At the DFT-PBEsol level, CoFe2Ni3 (space group P2/m) shows a near-Fermi-level density of states (DOS, window half-width ≈ 0.2 eV) of 0.770 states/eV per atom, a spin polarization ratio near the Fermi energy of -55.93 % and a largest on-site spin moment of 2.594 μB.

According to PBEsol+SOC, BiSc4Se3 (space group Pmmm) (+1.2% uniaxial strain along [010]) has a near-Fermi-level density of states (DOS, window half-width ≈ 0.2 eV) of 0.589 states/eV per atom.

At the DFT-PBEsol level, wurtzite MnTe (-1% biaxial strain in the (10-10) plane) (remark: not the ground state) shows a near-Fermi-level density of states (DOS, window half-width ≈ 0.2 eV) of 0.658 states/eV per atom, an average vF of 1.389 10⁵ m/s, a spin polarization ratio near the Fermi energy of -69.99 %, a largest on-site spin moment of 4.277 μB, an energy relative to the unstrained structure of 1.038 meV per atom and an average in-plane stress (tensile positive) of -0.464 GPa. In the lab, unstrained MnTe (hexagonal NiAs type, P63/mmc) shows an ordered moment of 4.8 μB (for Mn, neutron diffraction).

According to DFT-HSE06, IrSr3 (space group P6_322) has a near-Fermi-level density of states (DOS, window half-width ≈ 0.2 eV) of 0.472 states/eV per atom, a VRH shear modulus G of 12.98 GPa, a Young's modulus E in the Hill approximation of 32.54 GPa, a C11 of 36.60 GPa, a C12 of 13.11 GPa and a C13 of 14.20 GPa.

At the DFT-PBEsol level, AlCa2Cu3Sn4 (space group P-4m2) (on the lattice of Ca2Cu3AlGe4) shows a near-Fermi-level density of states (DOS, window half-width ≈ 0.2 eV) of 0.189 states/eV per atom.

According to r2SCAN+rVV10, CNb3 (space group Cmcm) has a near-Fermi-level density of states (DOS, window half-width ≈ 0.2 eV) of 0.447 states/eV per atom.

According to r2SCAN+D3(BJ), RuS2 (space group P-3m1) has a near-Fermi-level density of states (DOS, window half-width ≈ 0.2 eV) of 1.264 states/eV per atom, an average vF of 2.366 10⁵ m/s and an energy relative to the pyrite phase of 472.1 meV per atom.

At the HSE12 level, CuNi2Se6 (space group C2/m) (+2% uniaxial strain along [010]) shows a near-Fermi-level density of states (DOS, window half-width ≈ 0.2 eV) of 0.406 states/eV per atom.